{"compound": "BiCdO3", "space_group": "R3, No. 146", "method": "r2SCAN+D4", "atomic volume [Å^3/atom]": 14.3}
{"compound": "Ta4FeP", "space_group": "P4/mcc, No. 124", "system": "treated as non-magnetic", "method": "r2SCAN", "atomic volume [Å^3/atom]": 15.6}
{"compound": "MnCrO3(OH)", "space_group": "Pm, No. 6", "method": "r2SCAN+U", "atomic volume [Å^3/atom]": 8.4}
{"compound": "YBe4AlO7", "space_group": "F-43m", "method": "PBE", "atomic volume [Å^3/atom]": 8.3}
{"compound": "Mn3Br5", "space_group": "Pm", "method": "PBE+U", "atomic volume [Å^3/atom]": 30.2}
{"compound": "Sr2GaTaO6", "space_group": "I4/m", "method": "PBE", "atomic volume [Å^3/atom]": 12.6, "experiment": "volume = 12.27 Å³/atom (298 K, diffraction)"}
{"compound": "HoAgSe2", "space_group": "R3m, No. 160", "method": "r2SCAN", "atomic volume [Å^3/atom]": 26.3}
{"compound": "KNiCrF6", "space_group": "P-31c, No. 163", "method": "r2SCAN+U+rVV10", "atomic volume [Å^3/atom]": 14.7}
{"compound": "VW4SiB2", "space_group": "I4/mcm, No. 140", "method": "r2SCAN", "atomic volume [Å^3/atom]": 12.2}
{"compound": "MnCo2B", "space_group": "Pnma, No. 62", "method": "PBE", "atomic volume [Å^3/atom]": 9.7}
{"compound": "SrI2", "space_group": "Fm-3m, No. 225", "method": "r2SCANh", "atomic volume [Å^3/atom]": 43.2, "experiment": "SrI2 (Pbca): volume = 41.45 Å³/atom (diffraction)"}
{"compound": "Ba3W2O9", "space_group": "P-3m1, No. 164", "method": "r2SCAN", "atomic volume [Å^3/atom]": 15.0, "experiment": "Ba3W2O9 (R-3c): volume = 14.80 Å³/atom (diffraction)"}
{"compound": "HfPt4", "space_group": "P4/mmm", "method": "r2SCAN", "atomic volume [Å^3/atom]": 15.9}
{"compound": "CsCl-type ZrOs", "method": "PBE", "atomic volume [Å^3/atom]": 17.7, "experiment": "volume = 17.37 Å³/atom (diffraction)"}
{"compound": "Ta5O8Cl7", "space_group": "Cmmm, No. 65", "method": "r2SCAN", "atomic volume [Å^3/atom]": 37.2}
{"compound": "Sc2Cu2Be15", "space_group": "R-3m, No. 166", "method": "r2SCAN", "atomic volume [Å^3/atom]": 9.8}
{"compound": "Ba3Ir4Tl4", "space_group": "I-43m, No. 217", "method": "r2SCAN", "atomic volume [Å^3/atom]": 26.8}
{"compound": "LaFeAs2", "space_group": "P4/nmm, No. 129", "method": "r2SCAN", "atomic volume [Å^3/atom]": 21.0}
{"compound": "Tl4WO5", "space_group": "Pc, No. 7", "method": "r2SCAN", "atomic volume [Å^3/atom]": 25.4}
{"compound": "NaF·3H2O", "space_group": "Imm2, No. 44", "method": "r2SCAN+rVV10", "atomic volume [Å^3/atom]": 8.0}
{"compound": "CrNiRh", "space_group": "Cmmm, No. 65", "method": "r2SCAN", "atomic volume [Å^3/atom]": 12.5}
{"compound": "CuZn2GaS4", "space_group": "I-42m", "method": "r2SCAN", "atomic volume [Å^3/atom]": 19.1, "experiment": "volume = 19.03 Å³/atom (299 K, diffraction)"}
{"compound": "FePtGe", "space_group": "F-43m, No. 216", "method": "r2SCAN", "atomic volume [Å^3/atom]": 17.0}
{"compound": "SbTeI", "space_group": "C2/m, No. 12", "method": "r2SCAN+rVV10", "atomic volume [Å^3/atom]": 35.7, "experiment": "volume = 34.63 Å³/atom (diffraction)"}